Computed values

Q: What does HSE06 give for CdHfPd$_2$ (Fm$\bar{3}$m)?
A: The bulk elastic modulus is 147 GPa.

Q: What does PBEsol give for Al2NbVO8 (Pmma) (+2.4% biaxial strain in the (001) plane, other dimensions held)?
A: The theoretical E$_{gap}$ is 2.88 eV.

Q: What does M06-SX give for Pd$_3$Se$_5$Te (R3)?
A: The N(E) within ~0.2 eV of E$_F$ is 0.251 states/eV per atom.

Q: What does PBEsol give for CuPt4Ni3 (I4/mmm)?
A: The volume is 12.9 A^3/atom.

Q: What does MACE-MPA-0 (machine-learned potential) give for TeZr$_2$ (Cmcm) (+3% biaxial strain in the (010) plane)?
A: The strain energy is 18.96 meV/atom and the mean biaxial stress (tension positive) is 4.434 GPa.

Q: What does r2SCAN give for chalcopyrite CuGaS$_2$ (+0.75% uniaxial strain along [100])?
A: The volume is 18.6 A^3/atom.
Experiment gives unstrained CuGaS2 (I-42d) a volume of 18.72 Å³/atom (diffraction).

Q: What does HSE06+D3(BJ) give for SSeV (Pm) (spins alternating (001) planes)?
A: The theoretical E$_{gap}$ is 0.00 eV.

Q: What does PET-OMat-S (machine-learned potential) give for In$_3$S$_4$Sb$_2$Sc$_3$ (P$\bar{1}$)?
A: The volume is 24.9 A^3/atom.

Task: estimate the PBEsol result for CoNbZn$_2$ (P4/mmm).
Answer: N(E) within ~0.2 eV of E$_F$ 0.819 states/eV per atom and mean Fermi speed 3.752 10⁵ m/s

Q: What does HSE06@PBE give for ordered Sn$_{0.625}$Ge$_{0.375}$O (P4mm) (+1.5% biaxial strain in the (001) plane, other dimensions held)?
A: The theoretical E$_{gap}$ is 0.98 eV.

Q: What does MS-PBEl give for Co$_2$IrSi$_5$Ti (P3m1) (+1% biaxial strain in the (0001) plane, other dimensions held)?
A: The N(E) within ~0.2 eV of E$_F$ is 0.498 states/eV per atom, the strain energy is 3.267 meV/atom and the mean biaxial stress (tension positive) is 3.830 GPa.

Task: estimate the HSE06 result for AlMo$_3$Nb$_3$Ta (R3).
Answer: N(E) within ~0.2 eV of E$_F$ 0.467 states/eV per atom